Computed values

trigonal MnInO₂(BO₃) (P3c1)
functional: r2SCAN+U
remark: the magnetic order is undecided
max. atomic moment: 2.72 Bohr magnetons
magnetisation μ0M: 0.44 T
magnetic energy difference ΔE = E_other − EFM (lowest-energy other order): 0.0 meV per magnetic atom

monoclinic ZrSnSiO₆ (Cm)
functional: r2SCAN+rVV10
D_calc: 5.36 g/cm^3
formation energy ΔEcp relative to the most competing phases: 143 meV atom⁻¹
cohesive energy: 6.31 eV atom⁻¹

rhombohedral Ca₂RuO₃(OH)₃ (R3)
functional: r2SCAN+rVV10
D_calc: 3.67 g/cm^3
formation energy ΔEcp relative to the most competing phases: 32 meV atom⁻¹
cohesive energy: 4.82 eV atom⁻¹

monoclinic SrScO₂ (C2/c)
functional: r2SCAN meta-GGA
remark: the magnetic order is undecided
magnetic moment: 0.01 μ_B/atom

Sc3Zr4S7 (P-6)
functional: r2SCAN+rVV10
D_calc: 4.82 g/cm^3
formation energy ΔEcp relative to the most competing phases: 78 meV atom⁻¹
cohesive energy: 6.09 eV atom⁻¹
electronic density of states at the Fermi level N(EF): 0.40 per eV per atom

orthorhombic SrTiNb₂N₅ (Immm)
functional: r2SCAN meta-GGA
D_calc: 5.51 g/cm^3
formation energy ΔEcp relative to the most competing phases: 1 meV atom⁻¹
cohesive energy: 6.17 eV atom⁻¹
electronic density of states at the Fermi level N(EF): 0.28 per eV per atom

orthorhombic WPt (Pmma)
functional: r2SCAN meta-GGA
ΔHf: -0.24 eV atom⁻¹

cubic MnGa₄ (Im3̄m)
functional: r2SCAN meta-GGA
theoretical band gap: 0.00 eV
experiment: band gap 0 eV (a metal, no gap)

trigonal Tl₆Ba₆Hf₄IrTa₇O₃₆ (P3̄m1)
functional: r2SCAN meta-GGA
theoretical band gap: 1.87 eV

orthorhombic BeGaSiP₃ (P222₁)
functional: r2SCAN+rVV10
theoretical band gap: 1.02 eV

rhombohedral Co₃Cu₅ (R3̄m), (0001) surface
functional: r2SCAN meta-GGA
surface formation energy: 1.70 J/m^2

triclinic Tm₃B₄₉C₇ (P1)
functional: r2SCAN meta-GGA
remark: 4f moments left out
magnetic moment: 0.00 μ_B/atom

monoclinic Mn₄W₂O₉ (Cc)
functional: r2SCAN+U
D_calc: 7.01 g/cm^3
formation energy ΔEcp relative to the most competing phases: 61 meV atom⁻¹

orthorhombic Ga₂HfO₃ (Cmcm)
functional: r2SCAN meta-GGA
volume: 18.9 Å^3/atom

orthorhombic BiNi₃O₆ (Pbcm)
functional: r2SCAN+U+rVV10
ΔHf: -1.04 eV atom⁻¹

CuNi4Se5 (R3m)
functional: r2SCAN+rVV10
ΔHf: -0.30 eV atom⁻¹